First-principles data

| Crystal | Symmetry | Case | Method | Remark | Electron band mass [mₑ] | observed |
|---|---|---|---|---|---|---|
| Ca3NSb | No. 221 | lattice parameters set to Ca3NBi values | LDA | - | 0.15 | - |
| wurtzite AlN | - | +3% uniaxial deformation along [11-20] | PBE+D3(BJ) | - | 0.30 | - |
| zinc-blende CdTe | - | -3% uniaxial deformation along [001] | PBEsol | - | 0.05 | unstrained CdTe (zincblende, F-43m): electron mass 0.1 m_e |
| HfSiC2 | No. 160 | - | r2SCAN | doubtful | 0.68 | - |
| rock-salt BaSe | No. 225 | - | WC | - | 0.40 | - |
| Na3As-type Li3P | - | - | PBE | - | 0.30 | - |
| zinc-blende GaP | - | biaxially strained by +1.6% in the (001) plane | PBEsol | - | 0.32 | GaP (F-43m): electron mass 0.25 m_e (n-type, cyclotron mass, B along [100], pulsed-field cyclotron resonance) |
| zinc-blende BP | - | under +1.12% shear between [110] and [001] | optB88-vdW | doubtful | 0.32 | unstrained BP (zincblende, F-43m): electron mass 0.67 m_e (300 K) |
| rock-salt CsH | Fm-3m | - | LDA | - | 0.41 | - |
| GaScInN3 | No. 107 | - | PW91 | - | 0.12 | - |
| ordered InP0.75Sb0.25 | No. 215 | - | MS2 | - | 0.04 | - |
| KNbO2 | No. 194 | - | WC | - | 0.67 | - |
| KLaS2 | No. 166 | at 3 GPa | PBEsol | - | 0.59 | - |
| antifluorite Na2Se | No. 225 | at 0.5 GPa | PBE | - | 0.24 | - |
| sphalerite-type CdSe | - | +1% (001) biaxial strain, out-of-plane dimension fixed | PBEsol | - | 0.05 | CdSe (F-43m): electron mass 0.119 m_e (film, doped, 10.5 nm, 4.2 K, cyclotron resonance) |
| w-BN | No. 186 | - | GFN1-xTB (tight binding) | doubtful | 1.34 | - |
| cubic GaAs | - | - | PBEsol | - | 0.02 | electron mass 0.067 m_e (zinc blende, literature value) |
| ordered CaMo0.5W0.5O4 | No. 82 | - | PBE | doubtful | 3.72 | - |
| CaAlSiH | No. 156 | biaxially strained by -3% in the (0001) plane | PBEsol | - | 0.35 | - |
| AlBN2 | P3m1 | - | PBEsol | - | 0.49 | - |
| T2-MgAl2C2 | P-3m1 | +2% uniaxial strain along [11-20] | mBJ | - | 0.40 | - |